Ca2Ir3Si (R-3m) | r2SCAN | unit-cell edge length a: 5.494 angstrom | lattice parameter c: 11.84 angstrom
Cd5SSe2Te2 (Cm, no. 8), Cl on the Se site (site 1 of 2), 1 in 6 | r2SCAN | unit-cell edge length a: 14.71 angstrom | length of lattice vector b: 4.462 angstrom | lattice parameter c: 10.86 angstrom | average of the 4 shortest interatomic distances from the doping site: 2.831 angstrom | ΔV/V (per-atom volumes): 1.516 %
Co2PdNi5 (Pbam, no. 55) | PBEsol | unit-cell edge length a: 5.008 angstrom | length of lattice vector b: 9.984 angstrom | lattice parameter c: 3.519 angstrom
TaMnRuGa (F-43m, no. 216) | PBEsol | unit-cell edge length a: 6.035 angstrom
Ba4SrAu2O8 (I4/mmm) | r2SCAN | unit-cell edge length a: 8.556 angstrom | lattice parameter c: 6.984 angstrom
Fe4PtPd3 (Cmmm) | PBEsol | unit-cell edge length a: 5.346 angstrom | length of lattice vector b: 7.410 angstrom | lattice parameter c: 5.349 angstrom
columbite titania, Te on the Ti site, 1 in 8 | HSE06 | unit-cell edge length a: 4.623 angstrom | length of lattice vector b: 5.531 angstrom | lattice parameter c: 4.964 angstrom | average of the 6 shortest interatomic distances from the doping site: 2.110 angstrom | ΔV/V (per-atom volumes): 4.617 %
NiTa2O6 (P42/mnm), Ag substituting for Ta, 12.5% Ag | r2SCAN | unit-cell edge length a: 4.714 angstrom | lattice parameter c: 9.073 angstrom | average of the 6 shortest interatomic distances from the doping site: 2.080 angstrom | ΔV/V (per-atom volumes): -0.708 %
Ba3RhC3N3 (P63/m) | r2SCAN | unit-cell edge length a: 9.270 angstrom | lattice parameter c: 5.818 angstrom | ρ_calc: 4.548 g cm⁻³ | mean nearest-neighbour distance: 1.755 angstrom | shortest interatomic contact: 1.226 angstrom; vs measured: a = 9.233, c = 5.816 Å (293 K, synchrotron powder diffraction)
dinickel silicide, (100)-oriented film, about 8 Å thick | PBEsol | unit-cell edge length a: 3.392 angstrom | length of lattice vector b: 5.821 angstrom | mean nearest-neighbour distance: 2.238 angstrom | vertical height h between the lowest and highest atoms: 6.911 angstrom
D019 MoCo3, W on the Mo site, 1 in 6 | r2SCAN | unit-cell edge length a: 5.048 angstrom | lattice parameter c: 4.113 angstrom | average of the 12 shortest interatomic distances from the doping site: 2.532 angstrom | ΔV/V (per-atom volumes): 0.036 %
TiCoNi6 (P4/mmm, no. 123), Li on the Ni site (site 1 of 2), 1 in 24 | r2SCAN | unit-cell edge length a: 5.020 angstrom | lattice parameter c: 3.518 angstrom | average of the 12 shortest interatomic distances from the doping site: 2.521 angstrom | ΔV/V (per-atom volumes): 0.234 %